Calculated properties

Compound; Symmetry; Case; Theory; Average volume per atom [Å³/atom]; experiment
SrCa₄CdTe₆; C2/m, No. 12; -; DFT (PBEsol); 31.4; -
Si₅C; Imm2, No. 44; at 6 GPa; GFN1-xTB (tight binding); 16.9; -
Cu₂Sb; P6₃/mmc, No. 194; -; MACE-MPA-0 (machine-learned potential); 17.2; Cu2Sb (P4/nmm): volume 16.28 Å³/atom (diffraction)
ZrTiCSe; R3m, No. 160; -; rMS-RPBEl; 14.9; -